Q: What does DD-RSH-CAM give for AlSCl (P21/m)?
A: The calculated electronic band gap is 6.7 eV.

Q: What does HISS+SOC give for NbWS4 (P2/m)?
A: The calculated electronic band gap is 0.0 eV.

Q: What does HSE06+D3(BJ) give for C6H4ClNO2 (P1, no. 1) (2 GPa)?
A: The calculated electronic band gap is 4.1 eV.

Q: What does r²SCAN+D3(BJ)+SOC give for Hf2RuCu (Fm-3m, no. 225)?
A: The calculated electronic band gap is 0.0 eV.

Q: What does hybrid DFT (HSE06) give for Ca2Sc3GaTe8 (Pm)?
A: The calculated electronic band gap is 1.5 eV.

In experiments on Ba2ScTaO6 (Fm-3m), the band gap is 4.66 eV (powder, diffuse reflectance).
Q: What does hybrid DFT (HSE06) give for double perovskite Ba2ScTaO6?
A: The calculated electronic band gap is 4.7 eV.

Q: What does DFT (r2SCAN) give for CoPdSi (F-43m, no. 216) (cell parameters taken from IrPdSi)?
A: The calculated electronic band gap is 0.0 eV.

Task: estimate the evGW0@PBEsol result for RbScO2 (P63/mmc).
Answer: calculated electronic band gap 5.8 eV

Task: estimate the hybrid DFT (HSE06) result for ZrNi4Sn (F-43m, no. 216).
Answer: calculated electronic band gap 0.0 eV

Task: estimate the hybrid DFT (HSE06) result for Ce2Co2Si5Ge (Amm2).
Answer: calculated electronic band gap 0.0 eV

Task: estimate the r²SCAN+SOC result for MgLuZn (P-62m).
Answer: calculated electronic band gap 0.0 eV

In experiments on unstrained SrZn2Ge2 (I4/mmm), the band gap is 0 eV (metallic, no gap).
Q: What does hybrid DFT (HSE06) give for SrZn2Ge2 (P-3m1, no. 164) (cell parameters taken from SrSn2Ge2)?
A: The calculated electronic band gap is 0.0 eV.

Experiment gives BeTe (F-43m) a band gap of 2.8 eV (zinc blende, 300 K, indirect, optical reflection).
Q: What does N12-SX give for BeTe (F-43m, no. 216)?
A: The calculated electronic band gap is 2.7 eV.

Q: What does B1WC give for LiHfRhPb (F-43m, no. 216)?
A: The calculated electronic band gap is 1.9 eV.

Q: What does DD-r²SCANH give for MgCd5Se6 (P3m1)?
A: The calculated electronic band gap is 2.2 eV.

Task: estimate the hybrid DFT (HSE06) result for InGa2PBi2 (I-4m2, no. 119).
Answer: calculated electronic band gap 0.0 eV

Task: estimate the DFT (r2SCAN) result for LaCo2Sn2B (P4/mmm, no. 123).
Answer: calculated electronic band gap 0.0 eV

Task: estimate the PBE0 result for InGaAlSb3 (Cc, no. 9).
Answer: calculated electronic band gap 1.5 eV

Task: estimate the HISS result for KCuO (I4/mmm, no. 139).
Answer: calculated electronic band gap 3.5 eV

Q: What does DFT-PBEsol give for RbLiHfF6 (P312)?
A: The calculated electronic band gap is 7.4 eV.

Q: What does hybrid DFT (HSE06) give for Sr2Mg2ZnAg3Si4 (Cm, no. 8)?
A: The calculated electronic band gap is 0.0 eV.

Task: estimate the hybrid DFT (HSE06) result for HfTiGeSi3 (C2).
Answer: calculated electronic band gap 0.0 eV

Task: estimate the DFT-PBEsol result for BaAu2Sn2 (I4/mmm, no. 139) (cell parameters taken from BaAu2Ga2).
Answer: calculated electronic band gap 0.0 eV

Task: estimate the PBEsol+DMFT result for OsRuSb4 (P2/m, no. 10).
Answer: calculated electronic band gap 0.0 eV

Q: What does SOGGA give for HfSn4S6Se4 (P3m1) (-0.75% biaxial strain in the (0001) plane) (remark: doubtful: the gap is so narrow that the bands may be crossed or inverted)?
A: The calculated electronic band gap is 0.1 eV.

Task: estimate the hybrid DFT (HSE06) result for Co4FeRu3 (Im-3m).
Answer: calculated electronic band gap 0.0 eV

Q: What does DFT-PBEsol give for Sc2InN3 (I4/mmm, no. 139) ((001) biaxial strain, ε_∥ = +2.25%, ε_⊥ = 0)?
A: The calculated electronic band gap is 0.5 eV.

Q: What does DFT (LDA) give for Tl3TeI (C2/m, no. 12)?
A: The calculated electronic band gap is 0.4 eV.

Q: What does DFT (r2SCAN) give for Cd3Al2Te6 (R3) (on the lattice of Zn3Al2Te6)?
A: The calculated electronic band gap is 2.0 eV.

Q: What does PBEsol+DMFT give for Hf3TiC2Si2 (P3m1, no. 156)?
A: The calculated electronic band gap is 0.0 eV.

Measurements on BaTiO3 (perovskite) find a band gap of 3.2 eV (approximate, undoped).
Task: estimate the DFT (LDA) result for BaTiO3 (Amm2, no. 38).
Answer: calculated electronic band gap 2.2 eV

Task: estimate the WC result for LiMgHgAs (F-43m, no. 216) (remark: doubtful: the gap is so narrow that the bands may be crossed or inverted).
Answer: calculated electronic band gap 0.0 eV